Simulation summary

Calculations on CdAg (No. 123) with SCAN yield a theoretical band-gap energy of 0.00 eV. As measured, CdAg (Pm-3m) has a band gap of 0 eV (metallic, no gap). Calculations on LiBiCl₄ (No. 12) with SevenNet-l3i5+D3(BJ) (machine-learned potential) yield a cell volume per atom of 25.5 Å^3/atom. With LDA, we obtain for the (100) surface of ordered Ga₀.₅Al₀.₅N (No. 31) (t_film = 7.9 Å) a CBM depth below vacuum of 3.80 eV. With PET-OMAD-S (machine-learned potential), we obtain for hafnium oxide (No. 61) a cell volume per atom of 11.4 Å^3/atom. In experiments on it, the volume is 11.04 Å³/atom (diffraction). With PET-OMat-S (machine-learned potential), we obtain for the neutral Bi_Ag defect in silver bismuth sulfide (No. 166) (28 atoms per supercell, pure elements as reference) a formation energy of 0.74 eV. Calculations on KInTe2 (I4/mcm) with RPBE+D3 (remark: doubtful: it includes the strain energy of another functional's geometry) yield a formation enthalpy of -0.81 eV per atom. With SevenNet-0 (machine-learned potential), we obtain for ordered NaZnAs₀.₅Sb₀.₅ (No. 99) a G_VRH of 10.94 GPa, a Young's modulus (Voigt–Reuss–Hill average) of 29.18 GPa, a C11 of 48.55 GPa, a C12 of 17.74 GPa, a C13 of 21.88 GPa and a C33 of 43.20 GPa. With r²SCAN, we obtain for the (010) surface of PdNiGeSi (No. 31) (t_film = 11.5 Å) a specific surface energy of 1.47 J/m². Calculations on the neutral Hᵢ defect in ordered W₀.₆Mo₀.₄ (No. 139) (supercell of 25 atoms) with GGA-PBEsol (remark: doubtful) yield a mean density of states in a window of roughly ±0.4 eV centred on E_F of 0.552 states/eV per atom. With GGA-PBE, we obtain for CoGa2O4 (I41/amd) a theoretical widest DOS gap near the Fermi level E_F of 0.777 eV and a theoretical energy separation between the highest filled and lowest empty states of 0.777 eV. In experiments on CoGa2O4 (spinel, Fd-3m), the optical gap is 3.55 eV (single crystal, ellipsometry). Calculations on IrCoGeSi (No. 4) with GGA-PBE yield a minimum nearest-neighbour distance of 2.384 angstrom. With HSE06@PBE, we obtain for the (10-10) surface of Li2HCl (R-3m) (4.8 Å film) a theoretical minimum vertical band gap of 4.839 eV. Calculations on the neutral Au_Pt defect in L12 PtAu₃ (No. 221) (32-atom supercell, Pt-rich conditions) with GGA-PBEsol (remark: doubtful) yield a formation energy of -0.40 eV. With HSE, we obtain for the neutral V_O defect (next to 1 Si and 2 Sn) in ordered Sn₀.₅Si₀.₅O₂ (No. 65) (in-plane biaxial strain of +2%, (001)-oriented ({001} in the tetragonal setting), supercell size 24 atoms) a theoretical widest DOS gap near the Fermi level E_F of 3.385 eV and a theoretical energy separation between the highest filled and lowest empty states of 3.385 eV. With MACE-MPA-0 (machine-learned potential), we obtain for RhSn (No. 198) a formation enthalpy of -0.48 eV per atom. With GGA-PBE, we obtain for ordered Hf₀.₅Ti₀.₅VO₄ (No. 6) a formation enthalpy of -2.80 eV per atom.